First-principles data

Task: estimate the HSE result for the (100) facet of Ag₂Au₈Cr in P1̄ (9.8 Å thin film) (remark: not the ground state).
Answer: calculated band gap Eg 0.00 eV

Q: What does HSE give for InGa3Se4Te4 in P1?
A: The calculated band gap Eg is 1.41 eV.

Task: estimate the PBEsol+DMFT result for CsRbMgFeH6 in P3m1.
Answer: calculated band gap Eg 1.56 eV

Task: estimate the WC result for PbMgS₂ in C2/m.
Answer: calculated band gap Eg 1.18 eV

Task: estimate the r²SCAN50 result for Al₇GaSb₂As₆ in Pmm2.
Answer: calculated band gap Eg 3.43 eV

Q: What does HSE give for the (100) facet of Ni₈Mo in I4/mmm (3.7 Å thin film)?
A: The calculated band gap Eg is 0.00 eV.

Q: What does HSE give for Ga₂Zr₅HfO₂ in Amm2?
A: The calculated band gap Eg is 0.00 eV.

Q: What does r²SCAN give for the (110) facet of ordered Mg₀.₅Zn₀.₅Te in I4̄2d (15.5 Å thin film)?
A: The calculated band gap Eg is 2.60 eV.

Task: estimate the HSE result for the (110) facet of ordered Ta₀.₅Nb₀.₅W in Fm3̄m (6.8 Å thin film).
Answer: calculated band gap Eg 0.00 eV

Task: estimate the HSE result for the (101) surface of HfCuGe2 in P4/nmm (3.5 Å film).
Answer: calculated band gap Eg 0.00 eV
Experimentally, bulk HfCuGe2 (P4/nmm) has a band gap of 0 eV (a metal, no gap).

Task: estimate the HSE03+SOC result for the (001) facet of PbLiCsSe₂ in C2/m (9.8 Å thin film).
Answer: calculated band gap Eg 1.79 eV

Task: estimate the GGA-PBEsol result for a (101) film of PdPt₄Fe (~11 Å thick, outermost Pt replaced by Ni).
Answer: calculated band gap Eg 0.00 eV

Q: What does GW (G₀W₀@HSE06) give for AlIn₄P₃SbAs in Cm?
A: The calculated band gap Eg is 1.06 eV.

Q: What does vdW-DF2 give for the (100) facet of SnRhIrLaP in P4/nmm (8.2 Å thin film)?
A: The calculated band gap Eg is 0.00 eV.

Q: What does GW (G₀W₀@r²SCAN) give for ZrBaN₂ in P4/nmm?
A: The calculated band gap Eg is 2.02 eV.
Experimentally, it has a band gap of 1.97 eV (polycrystal, optical absorption edge).

Q: What does WC give for RhGe₄ in P3₁21?
A: The calculated band gap Eg is 0.00 eV.
In the lab, it shows a band gap of 0 eV (hexagonal, a metal, no gap).

Task: estimate the PBEsol+DMFT result for the (110) facet of InNiPtHf in F4̄3m (4.5 Å thin film).
Answer: calculated band gap Eg 0.00 eV

Q: What does HISS give for Hf2SnSSe5 in Cm?
A: The calculated band gap Eg is 1.10 eV.

Q: What does HSE give for La₂AsTe in Pmmn?
A: The calculated band gap Eg is 0.00 eV.

Task: estimate the GGA-PBEsol result for the (010) facet of Zn₄Au₃Mg in C2/m (3.6 Å thin film).
Answer: calculated band gap Eg 0.00 eV

Q: What does HSE give for the (001) surface of BaIr2 in P4332 (10.0 Å film)?
A: The calculated band gap Eg is 0.00 eV.

Task: estimate the r²SCAN result for CaRhZn in Pnma.
Answer: calculated band gap Eg 0.00 eV

Task: estimate the r²SCAN result for Ag₁₂Sr₂Ba in Fmmm.
Answer: calculated band gap Eg 0.00 eV

Q: What does HSE12s give for the (110) facet of AlPtLi₂ in F4̄3m (8.5 Å thin film)?
A: The calculated band gap Eg is 0.00 eV.

Task: estimate the vdW-DF2 result for Lu₂Y₆O in Fm3̄m.
Answer: calculated band gap Eg 0.00 eV

Task: estimate the LDA result for the (110) surface of TiRuRhZn in F-43m (4.3 Å film).
Answer: calculated band gap Eg 0.00 eV

Task: estimate the GGA-PBEsol result for the (110) facet of Ir₄Ti₄Zr₅ in I4/m (14.9 Å thin film).
Answer: calculated band gap Eg 0.00 eV

Task: estimate the HISS result for Zn₂Hg₂CdSe₅ in Imm2.
Answer: calculated band gap Eg 1.17 eV

Task: estimate the PBE0@PBE result for vacancy-ordered double perovskite SnCs₂Br₆ in Fm3̄m.
Answer: calculated band gap Eg 3.23 eV

Task: estimate the HSE12s+SOC result for the (112̄0) facet of InCu₂LaO₄ in P3̄m1 (7.2 Å thin film).
Answer: calculated band gap Eg 2.08 eV

Q: What does HISS+SOC give for the (101̄0) facet of Bi₂Hg in P3̄m1 (11.7 Å thin film)?
A: The calculated band gap Eg is 0.00 eV.

Q: What does HSE06@PBE give for MgZn2InGaO6 in Pm?
A: The calculated band gap Eg is 2.67 eV.